Computed values

DFT-PBEsol gives CdZr2N (space group R-3m) a phonon-limited resistivity at 300 K of 28.7 μΩ cm.
HISS gives CuMoRh2 (space group #47) a volume of 13.4 Å³/atom.
vdW-DF-cx predicts that LaNaO4V (space group #129) (remark: not the ground state; doubtful: it includes the strain energy of another functional's geometry) has a formation energy of -2.83 eV/atom.
r2SCAN+SOC predicts that Hf2TiRuN4 (space group P2/m) has a density of states within about 0.2 eV of the Fermi level of 0.659 states/eV per atom.
DFT-PBEsol predicts that HfPdIn (space group P63/mmc) has a formation energy of -0.54 eV/atom.
BLYP gives N2NaP (space group #227) a calculated band gap of 0.26 eV.
DFT-r2SCAN gives Al4As3In2P3 (space group #156) a formation energy of -0.56 eV/atom.
DFT-PBEsol predicts that BrCl5Cs2Li4 (space group #121) has a bulk modulus of 22 GPa.
DFT-r2SCAN predicts that AgO2Y (space group #194) (under an applied pressure of 16 GPa) has a static dielectric constant of 9.0.
DFT-r2SCAN predicts that RaSSrTe (space group #160) (uniaxial [0001] strain of +2%) has a static dielectric constant of 12.2.
SCAN0 gives CsI4In2Tl (space group #10) (uniaxial [010] strain of -0.5%) a calculated smallest direct gap of 3.583 eV.
DFT-PBEsol gives Si2Zr (space group #181) a density of states within about 0.2 eV of the Fermi level of 0.439 states/eV per atom.
revTPSS predicts that CO3Sr (space group #160) has a volume of 13.0 Å³/atom. As measured, CO3Sr (Pnma) has a volume of 12.76 Å³/atom (diffraction).
DFT-PBEsol gives PRhSr (space group #194) (remark: without LO-TO splitting) a highest zone-center phonon frequency of 335 cm-1.
DFT-r2SCAN gives CrTi2 (space group #63) a longest distance from Cr to its first shell of neighbours of 2.464 Å.
r2SCAN+D3(BJ) gives CdLaMgSc (space group #216) (uniaxial [100] strain of +1%) a volume of 26.2 Å³/atom.
r2SCAN+SOC predicts that ordered Hf0.5Ti1.5TaN3 (space group #187) has a volume of 10.2 Å³/atom.
DFT-PBEsol predicts that InLaN3Sc (space group #44) has a volume of 14.4 Å³/atom.
MACE-MPA-0 (machine-learned potential) gives CGe2Pb2Sn (space group #119) (+1.8% shear deformation between [001] and [110]) (remark: without LO-TO splitting) a highest zone-center phonon frequency of 348 cm-1.
DFT-HSE06 gives AlMo3TaW3 (space group #146) a density of states within about 0.2 eV of the Fermi level of 0.645 states/eV per atom.
LAK predicts that ordered Sn0.25Si0.75 (space group #63) has a density of states within about 0.2 eV of the Fermi level of 0.087 states/eV per atom.
PET-OMAD-S (machine-learned potential) predicts that ordered CoNiAs0.25P0.75 (space group #107) has a volume of 11.2 Å³/atom.
CHGNet 0.3.0 (machine-learned potential) predicts that Nb3Ru (space group #225) (under an applied pressure of 10 GPa) has a volume of 16.3 Å³/atom.
GW (G₀W₀@HSE06) predicts that Zn2CdHgS3Se (space group Pm) has a calculated band gap of 1.84 eV.
WC predicts that Al2VZn (space group #119) has a density of states within about 0.2 eV of the Fermi level of 0.565 states/eV per atom and a mean Fermi velocity of 3.282 10⁵ m/s.
DFT-HSE06 gives Ni2GeO4 (space group Fd-3m) (+2% biaxial strain in the (001) plane) a volume of 10.2 Å³/atom.
PET-OMat-S (machine-learned potential) gives Bi2EuMn2 (space group #164) (remark: not the ground state) a volume of 28.6 Å³/atom.
DFT-HSE06 gives Ti4ZnSiC2 (space group P-6m2) a calculated band gap of 0.00 eV.
PET-OMAD-S (machine-learned potential) gives Mo3NbW2 (space group #38) a shear modulus (Hill average) of 92.90 GPa, a Young's modulus (Hill average) of 248.3 GPa, a Poisson's ratio (Hill average) of 0.336, a longitudinal speed of sound in a polycrystal of 5.357 km/s, a transverse speed of sound in a polycrystal of 2.661 km/s and an elastic Debye temperature of 354.4 K.
DFT (LDA) predicts that Ca3Ga2P4 (space group C2/c) has a volume of 21.2 Å³/atom.
PET-MAD-S 1.6 (machine-learned potential) gives CHfNTi (space group #31) a volume of 11.6 Å³/atom.
DFT-PBEsol predicts that MoPt2-type Pt2V has a density of 17.23 g/cm³, a mean distance to the nearest neighbour of 2.674 Å, a lattice constant a of 2.707 Å, a lattice constant b of 3.784 Å, a lattice constant c of 8.304 Å and a mean distance from the Pt site to its 12 nearest neighbours of 2.722 Å. Measurements on it find a = 2.724, b = 8.302 Å (X-ray powder diffraction, on the paper's own axes).